Simulation summary

TaAg2In (P4mm)
functional: LDA
formation energy: 0.1 eV atom⁻¹

β-TiAl<sub>2</sub>O<sub>5</sub> (Cmcm), +0.75% biaxial strain in the (100) plane
functional: r²SCAN
low-frequency dielectric constant: 16

orthorhombic ZrSrO<sub>3</sub> (Pnma), +1% biaxial strain in the (001) plane
functional: PET-OMat-S (machine-learned potential)
strain energy per atom: 2.312 meV atom⁻¹
average in-plane stress (σ<sub>xx</sub> + σ<sub>yy</sub>)/2 (tensile > 0): 2.576 GPa

SnNb<sub>4</sub>C<sub>2</sub>P (P-6m2), on the lattice of Nb4GaC2P
functional: HISS
calculated energy band gap: 0.0 eV

GaTaSeCl<sub>4</sub> (C2)
functional: r²SCAN+rVV10
a-axis length: 10.98 Å
cell length b: 5.669 Å
unit cell dimension c: 6.537 Å
calculated density: 4.272 g cm⁻³
nearest-neighbor distance averaged over all atoms: 2.415 Å
conventional unit cell angle β: 115.7 °

MgGeN<sub>2</sub> (R-3m), +1% uniaxial strain along [11-20]
functional: LDA
calculated E<sub>g</sub>^dir: 2.672 eV
observed: MgGeN2 (Pna21): band gap 4.28 eV (film, optical transmittance)

MnTlF<sub>6</sub> (R-3), on the lattice of TlCoF6
functional: PET-OMat-S (machine-learned potential)
remark: without LO-TO splitting
highest optical phonon frequency at Γ: 480 1/cm

L12 Al<sub>3</sub>Y
functional: r²SCAN
density of states within about 0.2 eV of the Fermi energy: 0.277 states/eV per atom
Fermi velocity averaged over the Fermi surface: 8.927 10⁵ m/s
G<sub>H</sub>: 69.22 GPa
modulus of elasticity (Hill average): 162.1 GPa
C11: 172.2 GPa
C12: 37.10 GPa